Computed values

| formula | symmetry | case | method | remark | compression modulus [GPa] | expt. |
|---|---|---|---|---|---|---|
| B1 InP | - | - | PBE+D3(BJ) | - | 83 | bulk modulus = 130 GPa (6-coordinate, high-pressure phase) |
| SnGe3S4 | C2/m | - | PET-OMAD-S (machine-learned potential) | - | 60 | - |
| In3Br2I | P-6m2, #187 | - | DFT (PBEsol) | - | 18 | - |
| Cu2SrS2 | I4/mmm, #139 | in the unit cell of BaCu2S2 | AM05 | - | 56 | - |
| Cd2ZnSe3 | Imm2 | - | DFT-LDA | - | 61 | - |
| ordered NiGe0.25Si0.75 | R3, #146 | - | MACE-MPA-0 (machine-learned potential) | - | 174 | - |
| FePd | P-6m2 | - | MACE-MPA-0 (machine-learned potential) | - | 166 | - |
| ordered Si0.5Ge0.5 | P63/mmc, #194 | - | DFT (PBE) | - | 74 | - |
| Pt2Cu3 | I4/mmm | - | SevenNet-0 (machine-learned potential) | doubtful: it relaxed to a cell whose proportions differ from the given one's by over 8% | 197 | - |
| ScAsSe2Te | R3m, #160 | - | PBE+D3(BJ) | - | 46 | - |
| InGaAsSb | R3m | - | DFT (PBEsol) | - | 54 | - |
| In2AlAs2Sb | I-4m2 | - | DFT (PBE) | - | 49 | - |
| body-centered cubic Li | - | - | PET-OMAD-S (machine-learned potential) | - | 13 | bulk modulus = 12 GPa (298 K) |
| CoPtCu2 | Pmmm | - | EAM (force field) | - | 171 | - |
| VPtSi | F-43m, #216 | - | DFT (PBEsol) | - | 181 | - |
| TiSnPb2O6 | P4/mmm, #123 | - | SevenNet-l3i5 (machine-learned potential) | - | 153 | - |
| HgAc4CuGe2 | R-3m, #166 | - | PET-OMat-S (machine-learned potential) | - | 49 | - |
| Co4NbTi | Pmma, #51 | - | PET-OMat-S (machine-learned potential) | - | 195 | - |
| ordered GaTe0.25Se0.375S0.375 | Cm, #8 | - | PET-OMat-S+D3(BJ) (machine-learned potential) | - | 29 | - |
| CrZr4N5 | I4/m, #87 | - | SevenNet-l3i5 (machine-learned potential) | - | 212 | - |
| Al2BiTiO6 | R3, #146 | - | PET-OMat-S (machine-learned potential) | - | 162 | - |
| InN | F-43m | - | GFN1-xTB (tight binding) | - | 77 | InN (wurtzite, P63mc): bulk modulus = 139 GPa (from measured elastic constants) |
| Mo2Se3Te | P-3m1 | - | PBE+D3(BJ) | - | 54 | - |
| B2NP | P3m1, #156 | - | SevenNet-0 (machine-learned potential) | - | 237 | - |
| ordered Mg2Hf0.5Ti0.5O4 | C2/m, #12 | - | MACE-MPA-0 (machine-learned potential) | - | 151 | - |
| GaInNiLa | Cmmm, #65 | - | MACE-MPA-0 (machine-learned potential) | - | 67 | - |
| In2GaN3 | P3m1, #156 | - | DFT (PBE) | - | 132 | - |
| ε-SnCu3 | Pmmn, #59 | - | DFT (PBEsol) | - | 129 | bulk modulus = 113.8 GPa (ultrasonic pulse-echo) |
| MgNa2F4 | I4/mmm, #139 | - | PBE+D3(BJ) | - | 58 | - |
| L12 FePt3 | Pm-3m | - | MACE-MPA-0 (machine-learned potential) | not the ground state | 248 | - |
| Cd3Bi2S2Cl8 | C2/m | - | PET-OMAD-S+D3(BJ) (machine-learned potential) | - | 36 | - |
| AlZr3 | Pm-3n, #223 | in the unit cell of Nb3Al | PET-OMAD-S (machine-learned potential) | - | 185 | - |